Simulation summary

When YInN2 (I41/amd) is calculated with DFT-LDA, the CBM effective mass is 0.20 m0.
We ran vdW-DF3-opt2 on NaYRuH6 (F-43m) (-2.4% biaxial strain in the (111) plane) and found that its volume is 9.1 Å³ per atom.
We ran HSE06 hybrid DFT on Ta2VFeCo2 (C2/m) and found that its volume is 12.8 Å³ per atom.
When In8SnPb (C2/m) is calculated with DFT-LDA, the formation energy is 0.02 eV/atom.
When Ba2MgO3 (P-3m1) is calculated with r2SCAN meta-GGA, the CBM effective mass is 0.58 m0.
We ran r2SCAN meta-GGA on pyrite-type platinum diantimonide and found that its lowest zone-center optical phonon frequency (negative if imaginary) is 79.35 1/cm.
When Nb3HfCN3 (P4mm) is calculated with r2SCAN+SOC, the theoretical bandgap energy is 0.00 eV.
We ran DFT (PBEsol) on NaRb2TlF6 (R-3) (-2.25% biaxial strain in the (0001) plane) and found that its lowest zone-center optical phonon frequency (negative if imaginary) is -44.65 1/cm, its mean clamped-ion dielectric constant is 2.325, its static refractive index n(0) averaged over directions is 1.525 and its optical anisotropy Δn (n_e − n_o) is 0.000.
We ran HSE06 hybrid DFT on ZrGa2 (Cmcm) and found that its volume is 18.3 Å³ per atom. When ZrGa2 (Cmmm) is measured, the volume is 17.69 Å³/atom (diffraction).
When SnGe2Si2 (Cm) is calculated with DFT (PBEsol), the formation energy is 0.06 eV/atom.
When TiCu2 (Cmcm) is calculated with EAM (force field) (remark: doubtful: it relaxed to a cell whose proportions differ from the given one's by over 8%), the volume is 13.9 Å³ per atom.
We ran HSE06 hybrid DFT on Ti3Se (Cmcm) (remark: without LO-TO splitting) and found that its highest optical phonon frequency at Γ is 320 1/cm.
We ran DD-r2SCANH on AlSe2 (C2/m) and found that its theoretical bandgap energy is 1.55 eV.
We ran r2SCAN meta-GGA on SnSi4Ge2C (Pm) (+1% biaxial strain in the (001) plane) and found that its lowest zone-center optical phonon frequency (negative if imaginary) is 63.23 1/cm.
When Ta3Ru4Cu (Pmmm) (+4.5% uniaxial strain along [001]) is calculated with DFT (PBEsol), the volume is 15.0 Å³ per atom.
When IrCu (P4mm) is calculated with DFT (PBEsol), the volume is 12.9 Å³ per atom.
We ran DFT (PBEsol) on Cu2CdIn2Se3S2 (Cm) and found that its G_H is 21.96 GPa, its Hill-averaged Young's modulus is 59.16 GPa, its Voigt-Reuss-Hill Poisson ratio ν_VRH is 0.347, its polycrystalline P-wave velocity is 4.143 km s⁻¹, its polycrystalline shear wave velocity is 2.004 km s⁻¹ and its Debye temperature (elastic) is 234.5 K.
We ran DFT-LDA on Cs3RbSe2 (P-4m2) and found that its CBM effective mass is 0.31 m0.
When Zr4TiNb3Ge4 (I-42m) is calculated with DFT-LDA, the formation energy is -0.78 eV/atom.
When LaZrPd2Sb2 (P-3m1) is calculated with HSE06 hybrid DFT, the lowest zone-center optical phonon frequency (negative if imaginary) is 56.99 1/cm.
When MgCdSSe (Pmc21) is calculated with r2SCAN meta-GGA, the formation energy is -1.18 eV/atom.
We ran DFT-LDA on In2Ga2PAs3 (R3m) (+3% biaxial strain in the (10-10) plane) (remark: without LO-TO splitting) and found that its highest optical phonon frequency at Γ is 310 1/cm.
When InSiO3 (P-31m) is calculated with HSE06 hybrid DFT, the volume is 13.5 Å³ per atom.
When LaAgZn2 (F-43m) is calculated with LDA+SOC, the DOS near E_F (about ±0.2 eV) is 0.452 states/eV per atom and the mean magnitude of the group velocity on the Fermi surface is 4.745 10⁵ m/s.